## monoclinic C2H6Mg [P21/c]
HSE06+D3(BJ) results
calculated band gap: 4.88 eV

## rhombohedral ordered Ca2AsCl0.5I0.5 [R-3m], R-3m order with 20% unlike pairs
HSE06 results
calculated band gap: 2.11 eV

## Sc4FeCu3 [Pmmm]
PBEsol+DMFT results
calculated band gap: 0.00 eV

## triclinic C4H5BrN2O [P-1]
HSE06+D3 results
calculated band gap: 5.19 eV

## β-copper(I) gallium oxide, -0.8% uniaxial strain along [001]
CAM-B3LYP results
calculated band gap: 4.46 eV
observed: unstrained CuGaO2 (Pna21): band gap = 1.47 eV (powder, diffuse reflectance absorption edge)

## monoclinic ordered Hf2.5Ti0.5Rh4In [P2/m], +2.4% biaxial strain in the (100) plane, other dimensions held
HSE06 results
calculated band gap: 0.00 eV

## rhombohedral CaSe5Sn4 [R-3m]
HSE06 results
calculated band gap: 0.25 eV

## monoclinic C4O2S4 [P21/c]
HISS results
calculated band gap: 3.93 eV

## tetragonal Co2Sn3 [P-4c2], -1% biaxial strain in the (001) plane
PBEsol results
calculated band gap: 0.00 eV

## ScGe2SbTe5 [P3m1], at 2 GPa
r²SCAN+rVV10 results
calculated band gap: 0.26 eV

## tetragonal ordered GeHgS0.5Te1.5 [P4/mmm]
HSE06 results
calculated band gap: 0.00 eV

## orthorhombic C3H20N4O10 [Fmm2]
r²SCAN+rVV10 results
calculated band gap: 5.31 eV

## tetragonal BaCaCuGe3Zn4 [P-4m2], +3% biaxial strain in the (001) plane
HSEsol results
calculated band gap: 0.00 eV

## trigonal Cs2ReF6 (cesium hexafluororhenate(IV)) [P-3m1]
HSE06 results
calculated band gap: 4.24 eV

## Tl2MnSiSe4 [I-42m]
HSE06 results
calculated band gap: 1.21 eV

## Hf2Ti2Cr3N7 [R3m], at 3 GPa
r2SCAN results
remark: doubtful
calculated band gap: 0.00 eV

## TiFeBC [P4/nmm]
PBEsol+DMFT results
remark: not the ground state
calculated band gap: 0.00 eV

## Ni3Au4 [I4/mmm], spins ferromagnetic
r2SCAN results
calculated band gap: 0.00 eV

## trigonal Mg3SSe2 [P3m1]
BLYP results
calculated band gap: 2.86 eV

## Sc2AuAl [P4/mmm], on the lattice of Sc2AuIn
HISS+SOC results
calculated band gap: 0.00 eV

## triclinic Al4CaCuPtSr [P1]
BEEF-vdW results
calculated band gap: 0.00 eV

## tetragonal AlLa2O6Sc [I4/m], on the lattice of La2LuAlO6
HSE06 results
calculated band gap: 4.93 eV

## monoclinic FeGe2ScZr [C2/m]
WC results
calculated band gap: 0.00 eV

## orthorhombic Hf4MoTi [Amm2]
r²SCAN+rVV10 results
calculated band gap: 0.00 eV